Simulation summary

Calculations on cubic As3Ga4P in P-43m with HSE06 yield a volume of 22 Å3/atom. With r²SCAN, we obtain for CaInI3 in R3m a volume of 48 Å3/atom. With r2SCAN+D4, we obtain for tetragonal CO2 in P42/mnm (external pressure of 4 GPa) a volume of 11 Å3/atom. When CO2 (Pa-3) at ambient pressure is measured, the volume is 14.82 Å³/atom (150 K, diffraction). Calculations on rhombohedral S2Ta in R-3m with LDA yield a volume of 18 Å3/atom. Measurements on S2Ta (Fmm2) find a volume of 35.06 Å³/atom (diffraction).